{"formula": "InAl2N3", "sg": "Cm", "xc": "PET-OMAD-S+D3(BJ) (machine-learned potential)", "volume [A^3/atom]": 11.8}
{"formula": "Zn5SeTe4", "sg": "Imm2", "xc": "PBEsol", "volume [A^3/atom]": 26.6}
{"formula": "zinc-blende BN", "measured": "volume = 5.91 Å³/atom (diffraction)", "xc": "PBEsol", "volume [A^3/atom]": 5.9}
{"formula": "rutile GeO2", "sg": "P42/mnm, tetragonal", "measured": "volume = 9.22 Å³/atom (diffraction)", "xc": "MACE-MPA-0 (machine-learned potential)", "volume [A^3/atom]": 9.7}
{"formula": "ordered Sn0.25Si0.75O2", "sg": "P2, monoclinic", "xc": "SevenNet-l3i5 (machine-learned potential)", "volume [A^3/atom]": 8.9}
{"formula": "ordered HgSe0.5Te0.5", "sg": "Pmc21, orthorhombic", "xc": "PET-OMat-S (machine-learned potential)", "volume [A^3/atom]": 33.8}
{"formula": "RhCo2", "sg": "P-3m1", "xc": "PBEsol", "volume [A^3/atom]": 11.6}
{"formula": "ZnGeO3", "sg": "C2/c, monoclinic", "xc": "PBE", "volume [A^3/atom]": 12.6}
{"formula": "La2Ni4SiGe3", "sg": "Amm2, orthorhombic", "xc": "PET-OMat-S (machine-learned potential)", "volume [A^3/atom]": 17.2}
{"formula": "chalcopyrite LiGaTe2", "sg": "I-42d", "xc": "LDA", "volume [A^3/atom]": 28.7}
{"formula": "ordered Si0.5Sn0.5", "sg": "Imm2, orthorhombic", "xc": "PET-OMat-S (machine-learned potential)", "volume [A^3/atom]": 27.8}
{"formula": "In6SbAs4P", "sg": "Cm", "xc": "r2SCAN", "volume [A^3/atom]": 29.0}
{"formula": "ordered WGe0.5Si0.5", "sg": "P-6m2, hexagonal", "xc": "r2SCAN", "volume [A^3/atom]": 15.3}
{"formula": "ordered Sn0.25Ge0.75S2", "sg": "I-42m, tetragonal", "xc": "r2SCAN+D3(BJ)-ATM", "volume [A^3/atom]": 23.3}
{"formula": "SnGeSi6O16", "sg": "C2, monoclinic", "xc": "SevenNet-0 (machine-learned potential)", "volume [A^3/atom]": 16.0}
{"formula": "Ga4TeSSe2", "sg": "P3m1, trigonal", "xc": "PBE+D3", "volume [A^3/atom]": 25.6}
{"formula": "TiWGe2Si2", "sg": "F222, orthorhombic", "xc": "PBEsol", "volume [A^3/atom]": 14.3}
{"formula": "SrZn2Sb2", "sg": "P-3m1, trigonal", "measured": "volume = 27.06 Å³/atom (diffraction)", "xc": "PBEsol", "volume [A^3/atom]": 26.5}
{"formula": "Sn2Si2GeC3", "sg": "Cm", "xc": "PET-MAD-S 1.6 (machine-learned potential)", "volume [A^3/atom]": 15.7}
{"formula": "ordered Cd0.25Hg0.75Te", "sg": "P-43m, cubic", "xc": "MACE-MPA-0 (machine-learned potential)", "volume [A^3/atom]": 37.0}
{"formula": "ordered Hf2.5Zr0.5N4", "sg": "R-3m, rhombohedral", "xc": "PET-OMat-S (machine-learned potential)", "volume [A^3/atom]": 13.4}
{"formula": "Fe5CoNi2", "sg": "Cmm2, orthorhombic", "xc": "MACE-MPA-0 (machine-learned potential)", "volume [A^3/atom]": 11.6}
{"formula": "Cs2NiO2", "sg": "I4/mmm, tetragonal", "xc": "PBEsol", "volume [A^3/atom]": 25.4}
{"formula": "chalcopyrite MgGeAs2", "xc": "PBEsol", "volume [A^3/atom]": 24.6}